Computed values

| compound | space group | system | experiment | functional | remark | top optical phonon [cm-1] |
|---|---|---|---|---|---|---|
| Fe2CoPd | P4/mmm, No. 123 | - | - | GGA-PBEsol | without LO-TO splitting | 282 |
| cuprite (Cu2O) | - | +3% uniaxial strain along [111] | unstrained Cu2O (cuprite, Pn-3m): highest zone-centre phonon = 605 cm⁻¹ (single crystal, infrared reflectance with Kramers-Kronig transformation) | GGA-PBE | without LO-TO splitting | 624 |
| Li2Cu2WS4 | I-42m, No. 121 | - | - | PET-OMat-S (machine-learned potential) | without LO-TO splitting | 470 |
| CoMo3 | Immm, No. 71 | - | - | EAM (force field) | not the ground state; without LO-TO splitting | 269 |
| rock-salt YN | Fm-3m | - | - | MACE-MPA-0 (machine-learned potential) | without LO-TO splitting | 198 |
| L10 FePd | - | - | - | GGA-PBEsol | without LO-TO splitting | 250 |
| Li2VNbO6 | R-3, No. 148 | - | - | CHGNet 0.3.0 (machine-learned potential) | without LO-TO splitting | 777 |
| Cd3ZnTe4 | P-43m | - | - | GGA-PBEsol | without LO-TO splitting | 166 |